manganese gallium germanide Mn$_2$GaGe (space group P2$_1$); r2SCAN; calculated band gap 0.00 eV
Ga$_4$GeAs$_2$Se (space group I$\bar{4}$2m); HSE06; calculated band gap 1.35 eV
barium zinc oxide BaZnO$_2$ (space group P3$_1$21); HSE06; calculated band gap 3.94 eV
potassium zirconium oxide K$_2$Zr$_2$O$_5$ (space group Pnna); DD-RSH-CAM with spin-orbit coupling; calculated band gap 7.38 eV
Hf$_2$CAs (space group P6$_3$/mmc); r2SCAN; calculated band gap 0.00 eV
Zn2OS (space group I-42d); G0W0 with spin-orbit coupling; calculated band gap 2.85 eV; vs observed: ZnO0.5S0.5 (alloy): band gap 2.6 eV (films by pulsed laser deposition and ALD)
zinc-blende GaAs (space group F$\bar{4}$3m); HSE06; calculated band gap 1.45 eV; vs observed: band gap 1.43 eV (sphalerite, at Γ)
intermetallic Li$_4$Zn$_3$In (space group P$\bar{4}$m2); r2SCAN; calculated band gap 0.00 eV
ordered Mg$_{0.25}$Hg$_{0.25}$Cd$_{0.5}$Se (space group I$\bar{4}$2m); HSEsol; calculated band gap 1.51 eV
Ba$_4$SiBr$_4$ (space group C2/m); G0W0 with spin-orbit coupling; calculated band gap 1.44 eV
trirutile V$_2$WO$_6$; r2SCAN+U; calculated band gap 0.98 eV
AlSiTe (space group R$\bar{3}$m); HSE06; calculated band gap 1.66 eV
lanthanum vanadium oxide LaVO$_4$ (space group P2$_1$/c); HSE06+D3; calculated band gap 5.30 eV; vs observed: band gap 3.5 eV (monoclinic monazite, powder)
Sn3As2Te2S4 (space group R-3m); HSE06; calculated band gap 0.23 eV
KSi$_3$As$_3$ (space group Pbam); HSE06; calculated band gap 2.02 eV
Pb$_3$GeO$_5$ (space group P2$_1$); r2SCAN; calculated band gap 2.76 eV
Mg$_2$ZnBN$_3$ (space group P6$_3$/mmc); r2SCAN; calculated band gap 1.25 eV
Ga$_4$As$_2$O$_9$ (space group Pbam); HSE06; calculated band gap 4.90 eV
barium zirconium oxide Ba$_4$ZrO$_6$ (space group R$\bar{3}$c); HSE06; calculated band gap 4.58 eV
barium lutetium bismuth oxide Ba$_2$LuBiO$_6$ (space group R$\bar{3}$); DD-r2SCANH with spin-orbit coupling; calculated band gap 4.14 eV
Sc$_2$Ge$_2$O$_7$ (space group P2$_1$/c); HSE06; calculated band gap 5.74 eV
AlAsO$_4$ (space group I$\bar{4}$); HSE06; calculated band gap 6.61 eV
Mg2ZnTe2S (space group Cmc21); HSE06; calculated band gap 3.15 eV
Ca$_4$Al$_6$O$_{12}$S (space group I$\bar{4}$3m); HSE06; calculated band gap 4.99 eV
ordered Ga$_{0.75}$Al$_{0.25}$Se (space group P6$_3$mc); HSE06; calculated band gap 1.83 eV
ordered CuBSe$_{0.5}$S$_{1.5}$ (space group C2); HSE06; calculated band gap 2.57 eV
scandium tin iodide Sc$_2$SnI$_2$ (space group R$\bar{3}$m); HSE06 (remark: without spin-orbit coupling); calculated band gap 0.17 eV
K2Pb2Ti2O7 (space group P-3); HSE06; calculated band gap 4.09 eV
ordered Bi$_2$Te$_{2.5}$S$_{0.5}$ (space group R$\bar{3}$m); HSE06; calculated band gap 0.72 eV
beta-MgMoO$_4$; HSE06; calculated band gap 5.39 eV; vs observed: band gap 4.97 eV (single crystal, optical absorption edge)
ordered Sr$_{0.25}$Ca$_{0.75}$SnO$_3$ (space group Pm); HSE06; calculated band gap 3.98 eV
intermetallic Zr$_2$ZnAl$_3$ (space group P6$_3$/mmc); r2SCAN+rVV10; calculated band gap 0.00 eV